With MACE-MPA-0 (machine-learned potential), we obtain for GaSe [P6_3/mmc] a volume of 21.9 Å^3/atom. When GaSe (P-6m2) is measured, the volume is 24.14 Å³/atom (diffraction). Calculations on TiN with PET-OMAD-S (machine-learned potential) yield a volume of 9.3 Å^3/atom. When it is measured, the volume is 9.49 Å³/atom (diffraction).